DFT results

K3Ta2NbO9 (space group P4/mmm), neutral Nb-on-Ta antisite, 30-atom cell, from the pure elements by SevenNet-0 (machine-learned potential) -> defect formation enthalpy ΔH_f 1.15 eV
AuSn2 (111) (space group Fm-3m), film 3.9 angstroms in thickness by PBEsol -> E_surf 0.45 J/m^2
SiGe (space group P3m1), (11-20) surface, 4.0 Å film, hydrogen-capped by r2SCAN+SOC -> calculated smallest direct gap 2.314 eV
Cd3In (space group R-3m), (10-10) surface, 5.8 Å film by PBE -> electronic density of states near the Fermi level (within about 0.2 eV) 0.384 states/eV per atom
CdZn2S2Se (space group P3m1), neutral S-site vacancy (V_S) (next to 1 Cd and 3 Zn), relative to the pure elements, supercell of 24 atoms by PBEsol -> defect formation enthalpy ΔH_f 3.27 eV
InSbSe3 (space group R3m), ultrathin sheet, thickness 1 layer by LDA (remark: doubtful) -> E_vac − E_CBM 5.25 eV
Sb2Te3 (space group R-3m), ultrathin sheet, 3L by LDA -> calculated smallest direct gap 0.247 eV
galena (PbS), (001) face, film 8.9 angstroms in thickness by HSE06@PBE -> IP 4.82 eV [experiment: PbS (Fm-3m): ionisation energy 5 eV (photoemission threshold)]
HfZr2Se6 (space group P-31m), ultrathin sheet, 2L by PET-OMat-S+D3(BJ) (machine-learned potential) -> cleaving energy 0.46 J/m^2
wurtzite MgTe (space group P63mc), substitutional Bi impurity at the Te site (Bi_Te), biaxial ε_∥ = -0.5% on (0001), doping level 1/18 by PBE -> calculated largest spacing between adjacent energy levels near the Fermi level 1.671 eV, calculated HOMO-LUMO gap 0.000 eV [experiment: undoped MgTe (β, wurtzite, P63mc): band gap 3.49 eV (direct)]
WSeTe (space group P-6m2), neutral Te-site vacancy (V_Te), relative to the pure elements, supercell of 24 atoms by PET-OMat-S (machine-learned potential) (remark: doubtful: it includes the strain energy of another functional's geometry) -> defect formation enthalpy ΔH_f 2.06 eV
Mg2SnSiN4 (space group Pm) by PBEsol -> crystal density 4.239 g/cc, average nearest-neighbor distance ⟨d_NN⟩ 1.875 Å, mean shortest distance from Si to any other atom 1.659 Å, mean shortest distance from Sn to any other atom 1.981 Å
NaLaTe2 (space group R-3m), (10-10) surface, 6.6 Å film by PBEsol -> E_vac − E_CBM 3.08 eV
MgRuSn4 (space group I4/mcm) by PBE -> cell parameter a 6.851 Å, length of lattice vector c 11.39 Å [experiment: a = 6.747, c = 11.181 Å (diffraction)]
MgGeO3 (001) (space group C2/m), film 22.9 angstroms in thickness by rigid-ion Morse (force field) -> E_surf 1.34 J/m^2
Cs2PbGeI6 (space group Pmc21) by PBE -> hole conductivity effective mass (directional harmonic mean) 1.241 m_0
Mo2SSe3 (space group P3m1) by PBE0@PBE -> calculated largest spacing between adjacent energy levels near the Fermi level 1.804 eV, calculated HOMO-LUMO gap 1.804 eV
LiH (space group Fm-3m), substitutional Co impurity at the Li site (Co_Li), 1 of 27 replaced by PW91 -> calculated largest spacing between adjacent energy levels near the Fermi level 1.062 eV, calculated HOMO-LUMO gap 1.062 eV
SnPtS4 (space group P2/m) by vdW-DF-cx -> ΔH_f -0.56 eV/atom
Fe2P (space group P4/nmm), substitutional Mn impurity at the Fe site (Mn_Fe) (13-fold site), 6.25% Mn substitution by AM05 -> electronic density of states near the Fermi level (within about 0.4 eV) 1.011 states/eV per atom, spin polarization near the Fermi level -53.11 %, net μ_spin per cell 23.09 μ_B, maximum atom-resolved spin moment 2.395 μ_B
GaAl3O6 (11-20) (space group R-3), film 4.9 angstroms in thickness by HSE06 -> calculated E_gap 5.15 eV [experiment: GaAl3O6 (alloy, R-3c): band gap 7.88 eV (film, XPS energy-loss onset)]
In2AlP3 (100) (space group I-4m2), film 4.1 angstroms in thickness by PBEsol -> E_surf 0.65 J/m^2
rutile MoO2 (001) (space group P42/mnm), film 6.7 angstroms in thickness by LDA (VWN) -> electronic density of states near the Fermi level (within about 0.2 eV) 0.241 states/eV per atom
TaIrS4 (space group Pmn21) by PBE+D3(BJ) (remark: doubtful: the gap is so narrow that the bands may be inverted) -> average electron effective mass 0.83 m_0
stishovite (SiO2) (space group P42/mnm), (001) surface, 6.7 Å film by HSE06@PBE -> IP 8.24 eV [experiment: SiO2 (amorphous): ionisation energy 9.4 eV]
La2Ni2In (100) (space group P4/mbm), film 7.5 angstroms in thickness by PBE -> WF 2.55 eV
Ga4Al2AsN3P2 (space group C2) by PBE0@PBE -> calculated E_gap 1.55 eV
Be2PI (space group R3m), ultrathin sheet, 3L by LDA (remark: doubtful: the gap is so narrow that the bands may be crossed or inverted) -> calculated smallest direct gap 1.081 eV
Al2GaPAs2 (space group P1) by PBEsol -> average distance from Al to its 4 nearest neighbors 2.427 Å
BiSbS3, substitutional Sn impurity at the Bi site (Sn_Bi) in a sheet, 1 of 4 replaced by vdW-DF-cx (remark: doubtful: it includes the strain energy of another functional's geometry) -> ΔE_sub 0.15 eV
AlBN2 (space group Pmn21) by LDA -> ΔH_f -1.42 eV/atom
In2GeSiO7 (space group Cm), Al substituting for Ge, 1 in 4 by AM05 -> net μ_spin per cell 1 μ_B, maximum atom-resolved spin moment 0.329 μ_B